DFT results

BaB₆ (barium hexaboride) (Pm3̄m) was studied in rVV10, where its bulk modulus B_0 equals 146 GPa.
RbClO₃ (rubidium chlorate) (R3m) was studied in vdW-DF3-opt2 (remark: without LO-TO splitting), where its highest Γ-point phonon frequency equals 880 cm-1.
tetragonal KO2 (I4/mmm) was studied in optB86b-vdW, where its mean atomic volume equals 16.5 Å³ per atom. Measurements on it find a volume of 18.16 Å³/atom (diffraction).
CeNi₂Al₃ (P6/mmm) was studied in vdW-DF-cx, where its spin magnetic moment of Ce equals 0.00 μB.
Within optB86b-vdW, antifluorite diberyllium boride (Fm3̄m) is found to have a cell length a of 4.570 Å. As measured, it has a = 4.67 Å (cubic).
Within AM05, orthorhombic CsPbBr3 (Pnma) is found to have a calculated band-gap energy of 1.97 eV.
Within revPBE, B1 potassium iodide is found to have a mean atomic volume of 50.5 Å³ per atom. As measured, it has a volume of 44.09 Å³/atom (diffraction).
Within rev-vdW-DF2, AlV₄S₈ (F4̄3m) is found to have a cell length a of 9.601 Å. In the lab, it shows a = 9.688 Å (single crystal, single-crystal X-ray diffraction).
cubic vanadium monoxide was studied in SCAN, where its mean atomic volume equals 9.7 Å³ per atom. When VO (Fm-3m) is measured, the volume is 8.74 Å³/atom (diffraction).
wurtz-stannite Cu₂CdSiS₄ was studied in revPBE+D3, where its formation energy from the elements equals -0.51 eV/atom.
Within r²SCAN+D4, full-Heusler Co₂FeGe is found to have a mean atomic volume of 11.5 Å³ per atom.
Within revPBE, stibnite Sb2S3 (Pnma) (remark: it relaxed far from the starting structure) is found to have a maximum phonon frequency at Γ with the non-analytical term correction of 345 cm-1.
Within revTPSS, lakargiite (calcium zirconate) is found to have an elastic constant C33 of 253 GPa, an elastic constant C44 of 80.4 GPa and an elastic constant C66 of 92.2 GPa.
A15 V₃Ge was studied in r²SCAN+D4, where its spin magnetic moment of V equals 0.12 μB.
L12 Zr₃Al was studied in AM05, where its aggregate shear modulus equals 59.8 GPa, its E_iso equals 151 GPa, its isotropic Poisson's ratio equals 0.263, its elastic constant C11 equals 156 GPa, its elastic constant C12 equals 81.1 GPa and its elastic constant C13 equals 81.1 GPa. Measurements on it find a Young's modulus of 135 GPa (L1_2).
Within r²SCAN, theta-Fe4Al13 (C2/m) is found to have a cohesive energy (E_c) of 4.07 eV/atom.
Within rev-vdW-DF2, Li₂ZnGe (F4̄3m) is found to have a mean atomic volume of 14.4 Å³ per atom. Experimentally, it has a volume of 14.28 Å³/atom (diffraction).
CsGdCdSe₃ (Cmcm) was studied in RPBE, where its cell length a equals 4.417 Å, its b-axis length equals 16.900 Å and its unit cell dimension c equals 11.498 Å. In experiments on it, a = 4.278, b = 15.832, c = 11.155 Å (153 K, diffraction, on the paper's own axes).
Within PET-OMat (a learned potential that was trained on PBE), at its own relaxed structure and not DFT's, NaCl-type silver(I) fluoride is found to have a formation energy from the elements of -0.95 eV/atom. Measurements on it find a formation enthalpy of -204.6 kJ/mol, or -1.06 eV/atom (298 K).
Within revPBE, zinc-blende boron arsenide is found to have a transverse optical phonon frequency at the Γ point of 672 cm-1. Measurements on it find a zone-centre TO phonon of 695 cm⁻¹ (zinc blende, Raman scattering).
MnPt (platinum manganese) (P4/mmm) was studied in PBE+D3, where its formation energy from the elements equals -0.45 eV/atom.
BaCuTeF (P4/nmm) (structure relaxed at the r²SCAN level) was studied in B3LYP, where its calculated min. direct gap equals 2.35 eV. Experimentally, it has a band gap of 2.3 eV (298 K, bulk sample).
Within r²SCAN0, orthorhombic strontium hydride is found to have a calculated min. direct gap of 5.98 eV.
Within BLYP, cubic lutetium dihydride is found to have a P-wave velocity of 4.26 km s⁻¹, a transverse elastic wave velocity of 2.54 km s⁻¹ and a Debye temperature of 375 K. When it is measured, the Debye temperature is 361 K.